Calculated properties

With rVV10, we obtain for 4Hb-TaS2 (-0.5% isotropic strain within the (0001) plane) an atomic volume of 19.6 Å³ per atom. In the lab, unstrained TaS2 (Fmm2) shows a volume of 35.06 Å³/atom (diffraction). Calculations on rhombohedral Zn2KBO3Cl2 [R32, #155] (ε_biax = +1.5% in the (0001) plane, all other strains zero) with DFT-r2SCAN yield a calculated smallest direct gap of 4.731 eV.